- BaAg2SiS4 (I222, #23): r2SCAN meta-GGA principal component of the electric field gradient at the silicon site 0.50 ×10²¹ V/m², EFG asymmetry parameter η at the Si site 0.05, principal component of the electric field gradient at the sulfur site 9.25 ×10²¹ V/m², EFG asymmetry parameter η at the S site 0.86, abs(CQ) for S 15.5 MHz, S NQR frequency ν_NQR (highest line) 8.66 MHz
- Ba2SrUO6 (R-3): HSE06 hybrid DFT calculated direct gap Eg^dir 4.21 eV, bandgap calculated with spin–orbit coupling (SOC) 3.87 eV, calculated direct band gap with SOC 3.90 eV
- CaAcBiTe (R3m): r²SCAN+rVV10 shortest Ca–Bi bond length 3.24 Å, shortest Ca–Te bond length 3.30 Å, shortest Ac–Bi bond length 3.33 Å
- double perovskite Cs2AgAsBr6: r²SCAN+rVV10 enthalpy of formation -1.16 eV atom⁻¹
- NaSr4Sb3O12 (P21/c, #14): r2SCAN meta-GGA E_hull 15 meV atom⁻¹, energy of cohesion 4.87 eV atom⁻¹, volumetric mass density 5.78 g cm⁻³, formation energy with SOC -2.364 eV atom⁻¹ [experimental value: NaSr4Sb3O12 (cubic): density = 5.52 g/cm³]
- NaAuNpSe3 (Cmcm, #63): r²SCAN+rVV10 shifted to the HSE06 gap index of refraction for a-polarized light (589 nm) 3.04, refractive index nb at 589 nm 2.89, refractive index along the c axis at 589 nm 3.30
- NaBaCr2F9 (P21/c): r²SCAN+U cell volume per atom 13.1 A^3/atom [experimental value: volume = 13.15 Å³/atom (diffraction)]
- VTe2 (vanadium(IV) telluride) (C2/m, #12): r²SCAN+rVV10 enthalpy of formation -0.46 eV atom⁻¹
- C4H20B6N2O14 (P-1): r²SCAN+rVV10 hole effective mass at 28° from the a axis 9.5 m_e, hole effective mass at 26° from [11−1] 25 m_e, hole effective mass at 18° from [011] 48 m_e
- Ga3O3N (P-6, #174): HSE06 hybrid DFT calculated direct gap Eg^dir 2.67 eV, bandgap calculated with spin–orbit coupling (SOC) 2.67 eV
- VMn2Fe5 (I4/mmm, #139): r2SCAN meta-GGA interband contribution to ε2 at 3 eV 19, interband contribution to ε2 at 5 eV 8.3
- ZnTiSb2O6 (Pm): r2SCAN meta-GGA principal component of the electric field gradient at the zinc site 6.76 ×10²¹ V/m², EFG asymmetry parameter η at the Zn site 0.78, abs(CQ) for Zn 20.0 MHz, Zn NQR frequency ν_NQR (highest line) 5.47 MHz, principal component of the electric field gradient at the titanium site 4.15 ×10²¹ V/m², EFG asymmetry parameter η at the Ti site 0.01
- CuAg6Au5 (Immm, #71): r2SCAN meta-GGA Fermi-level density of states 0.26 per eV per atom
- Ti4AuC2Bi (P-6m2, #187): r2SCAN meta-GGA interband contribution to ε2 at 3 eV 13, interband contribution to ε2 at 5 eV 13
- Ca2Au2Ga (C2/m, #12): r2SCAN meta-GGA density of states at the Fermi level with spin-orbit coupling 0.55 per eV per atom
- BaGeS2 (Pmc21, #26): r²SCAN+rVV10 bulk modulus K 45 GPa
- La3ZnN (P4/mbm, #127): r²SCAN+rVV10 absorption cross section per unit volume of a small sphere in water from 400 to 700 nm 27 μm²/μm³, absorption cross section per unit volume of a small sphere in water from 700 to 1350 nm 6.6 μm²/μm³
- PbCeAg2Cl8 (P2/m): r²SCAN+rVV10 average Bader charge of Ag 0.69 e, average Bader charge of Pb 1.34 e, average Bader charge of Ce 2.18 e, average Bader charge of Cl -0.61 e
- Y4NiAg (F-43m): r2SCAN meta-GGA average Bader volume per Y atom 20.7 Å³, average Bader volume per Ni atom 30.6 Å³, average Bader volume per Ag atom 32.6 Å³
- Hf4V3Mn5 (Amm2): r2SCAN meta-GGA product of resistivity and electron mean free path along the least favourable axis 32.2 ×10⁻¹⁶ Ω m², spin polarisation of the current -2 %
- RbKGeTeSe2 (C2/m, #12): r²SCAN+rVV10 cell volume per atom 35.0 A^3/atom
- BaAl2TeO6 (C2/c, #15): r2SCAN meta-GGA cell volume per atom 14.9 A^3/atom
- NaPdNp2Se4 (Cmcm, #63): r2SCAN meta-GGA on-site magnetic moment m_Pd -0.15 μB, on-site magnetic moment m_Np 3.55 μB
- Tl2VBr5Cl (I4mm): r²SCAN+U+rVV10 enthalpy of formation -0.97 eV atom⁻¹